Calculated properties

- TbMnO3 (Pnma): PBE0 (remark: 4f levels left out) theoretical band-gap energy 3.71 eV; vs experiment: smallest direct gap = 1.7 eV (single crystal, 295 K, ellipsometry)
- orthorhombic RbCuZrS3 (Cmcm), using the r²SCAN-relaxed structure: PBEsol with its own U and V theoretical band-gap energy 1.13 eV; vs experiment: band gap = 1.44 eV (diffuse reflectance)
- orthorhombic CuSe3Br (Pmna): r2SCAN0 theoretical band-gap energy 2.95 eV; vs experiment: CuSe3Br (phase not stated): optical gap = 2.0 eV (single crystal, 298 K, approximate value, spectral reflectance)
- NaI (Fm-3m): r2SCANh theoretical band-gap energy 4.99 eV; vs experiment: band gap = 5.8 eV
- triclinic FeGe(OH)6 (P1): r2SCAN+U theoretical band-gap energy 2.81 eV
- monoclinic Bi7O5F11 (C2), using the r²SCAN-relaxed structure: B3LYP (remark: it relaxed far from the starting structure) theoretical band-gap energy 5.69 eV; vs experiment: band gap = 4.05 eV (UV-vis diffuse reflectance)
- In4Te3 (Pnnm), on the r2SCAN+rVV10 structure: G0W0 from PBE theoretical band-gap energy 0.42 eV; vs experiment: band gap = 0.48 eV (In4Se3 type, orthorhombic, direct)
- rhombohedral TlBiS2 (R-3m): HSE06, corrected for spin-orbit coupling theoretical band-gap energy 0.42 eV; vs experiment: band gap = 0.4 eV
- Li2WO4-I: HSEsol theoretical band-gap energy 6.88 eV; vs experiment: optical gap = 4.1 eV (direct-transition Tauc fit, Kubelka-Munk Tauc plot)
- orthorhombic BaLa2In2S7 (Pbam), using the r²SCAN-relaxed structure: DD-r2SCANH with spin-orbit coupling theoretical band-gap energy 2.63 eV
- monoclinic H3PO4 (P2_1/c): r2SCAN0 theoretical band-gap energy 9.10 eV
- orthorhombic K2CuNbS4 (Fddd), geometry: r2SCAN-rVV10: PBEsol+DMFT at 600 K with a fixed double counting, paramagnetic theoretical band-gap energy 1.90 eV
- monoclinic K3SmAs2S8 (C2/c): DFT (r2SCAN) (remark: 4f levels left out) theoretical band-gap energy 2.10 eV; vs experiment: band gap = 2.2 eV (UV/vis/NIR spectroscopy)
- cyanospinel K2Cd(CN)4: hybrid DFT (HSE06) theoretical band-gap energy 7.72 eV
- cotunnite-type SrH2 (Pnma): r2SCAN0 theoretical band-gap energy 5.20 eV
- cubic perovskite BaSnO3, using the r²SCAN-relaxed structure: G0W0 from r2SCAN theoretical band-gap energy 2.97 eV; vs experiment: band gap = 3.1 eV (perovskite)
- chalcopyrite AgGaSe2 (I-42d), using the r²SCAN-relaxed structure: hybrid DFT (HSE06) theoretical band-gap energy 1.38 eV; vs experiment: band gap = 1.76 eV (single crystal, 295 K, optical absorption edge)
- Ba4Ga4SnSe12 (P-421c), on the r2SCAN+rVV10 structure: LC-ωPBE theoretical band-gap energy 7.10 eV; vs experiment: band gap = 2.16 eV (tetragonal)
- YAG (Y3Al5O12) (Ia-3d), on the r2SCAN structure: evGW0 theoretical band-gap energy 7.74 eV; vs experiment: optical gap = 6.2 eV (garnet, approximate, ultraviolet absorption)
- wurtzite CuH: revPBE theoretical band-gap energy 0.58 eV
- alpha-ThSi2-type LaSi2 (I4_1/amd), using the r²SCAN-relaxed structure: HLE17 theoretical band-gap energy 0.00 eV; vs experiment: band gap = 0 eV (a metal, no gap)
- CuSiO3·H2O (R-3): PBE0 theoretical band-gap energy 5.11 eV; vs experiment: band gap = 3.8 eV (rhombohedral dioptase, hexahydrate, powder, 300 K, UV-VIS reflectance)
- cubic perovskite TlMnCl3 (Pm-3m): HSE06, corrected for spin-orbit coupling theoretical band-gap energy 4.80 eV
- marshite (CuI), geometry: r2SCAN-rVV10: mBJ theoretical band-gap energy 2.31 eV; vs experiment: band gap = 3.12 eV